Zn3Pb3Se5Te (space group P3m1) by GW (G0W0@r²SCAN) → computed energy band gap 1.02 eV
AcKSe2 (space group R-3m), -2% biaxial strain in the (0001) plane by RS-DDH → computed energy band gap 3.73 eV
InGa3AlP5 (space group Imm2) by PET-OMat-S (machine-learned potential) → minimum optical phonon frequency ω_min at the Γ point (imaginary modes negative) 62.84 1/cm, Tr(κL)/3 at 300 K 30.34 W/(m K), isotopically pure lattice thermal conductivity κ_pure at 300 K, averaged over x, y and z 31.14 W/(m K)
Ru-Pt-Ni compound Ru3Pt2Ni (space group P4/mmm), biaxial ε∥ = +0.75%, (100) plane by MACE-MPA-0 (machine-learned potential) → mean atomic volume 14.1 Å³ per atom
LaMg6Al2 (space group P4/mmm) by vdW-DF-cx → mean atomic volume 23.5 Å³ per atom
Ga4NP2As (space group Cm), +1.2% biaxial strain in the (001) plane by DFT-r2SCAN (remark: without LO-TO splitting) → highest optical phonon frequency at Γ 557 1/cm
hafnium tin oxide (HfSnO4) (space group I41/amd) by DFT-PBEsol → mean atomic volume 12.9 Å³ per atom
RaMgPH (space group P3m1) by DFT-r2SCAN → conduction-band effective mass 0.38 m_0
B4AlSb3As2 (space group Imm2), uniaxial strain ε = +1.5% along [001] by PET-MAD-S 1.6 (machine-learned potential) → energy difference ΔE with respect to the unstrained lattice 1.689 meV atom⁻¹, uniaxial stress (+ tensile, − compressive) 2.039 GPa
AgAlSe2O8 (space group C2/m) by DFT-r2SCAN → conduction-band effective mass 0.46 m_0
Zr6C2N (space group P-31m) by MACE-MPA-0 (machine-learned potential) → arithmetic mean of the Voigt and Reuss shear moduli 65.11 GPa, Young's modulus (Voigt–Reuss–Hill average) 166.8 GPa, elastic constant C11 261.9 GPa, elastic constant C12 66.79 GPa, elastic constant C13 69.99 GPa, elastic constant C33 207.7 GPa
vanadium molybdenum nitride (VMoN) (space group P4/nmm), using the TaMoN cell parameters by DFT-r2SCAN → density of states N(E) averaged over approximately EF ± 0.2 eV 0.617 states/eV per atom, direction-averaged Drude plasma frequency 4.167 eV, ωp (basal plane) 4.870 eV, orientation-averaged ρλ product 11.63 10⁻¹⁶ Ω m², ρλ figure of merit for basal-plane transport 8.514 10⁻¹⁶ Ω m²
cesium gold selenide (CsAuSe) (space group Cmcm) by DFT (LDA) → mh* (harmonic average over directions) 0.703 m_0
mercury zinc telluride (HgZn7Te8) (space group P3m1) by DFT-r2SCAN → D_calc 5.931 g/cm³, avg. NN distance rNN 2.656 angstrom, lattice parameter a 4.358 angstrom, cell parameter along the c axis 28.59 angstrom, average of the 4 shortest interatomic distances from the Te site 2.674 angstrom
VClBr3 (space group Pmn21), at p = 1 GPa by r²SCAN+D3(BJ) → magnetic moment 0.20 μ_B/atom
B19 MoPt, biaxial ε∥ = -1.6%, (010) plane by DFT-r2SCAN (remark: without LO-TO splitting) → highest optical phonon frequency at Γ 237 1/cm
strontium copper phosphide (SrCu4P2) (space group R-3m) by MACE-MPA-0 (machine-learned potential) → arithmetic mean of the Voigt and Reuss shear moduli 30.22 GPa, Young's modulus (Voigt–Reuss–Hill average) 81.05 GPa, elastic constant C11 160.7 GPa, elastic constant C12 81.82 GPa, elastic constant C13 41.83 GPa, elastic constant C33 128.1 GPa
Ti5MoCN5 (space group P3m1) by vdW-DF2 → mean atomic volume 10.3 Å³ per atom
chalcopyrite ZnSnN2 (space group I-42d) by B1WC → computed smallest direct gap 1.192 eV
YNaOS (space group R-3m) by DFT-r2SCAN → minimum optical phonon frequency ω_min at the Γ point (imaginary modes negative) 107.8 1/cm
tantalum vanadium nitride (TaV2N) (space group C2/m) by MACE-MPA-0 (machine-learned potential) (remark: without LO-TO splitting) → highest optical phonon frequency at Γ 483 1/cm
wurtzite indium nitride (space group P63mc), uniaxial strain ε = +3% along [1-100] by DFT-PBEsol → mean atomic volume 15.6 Å³ per atom [experiment: unstrained InN (P63mc): volume 15.39 Å³/atom (diffraction)]
Ca6S5Se (space group C2/m), uniaxial strain ε = -3% along [100] by DFT (LDA) → energy difference ΔE with respect to the unstrained lattice 6.247 meV atom⁻¹, uniaxial stress (+ tensile, − compressive) -2.960 GPa
Ti5Nb (space group P-62m) by PET-OMAD-S (machine-learned potential) → minimum optical phonon frequency ω_min at the Γ point (imaginary modes negative) 97.78 1/cm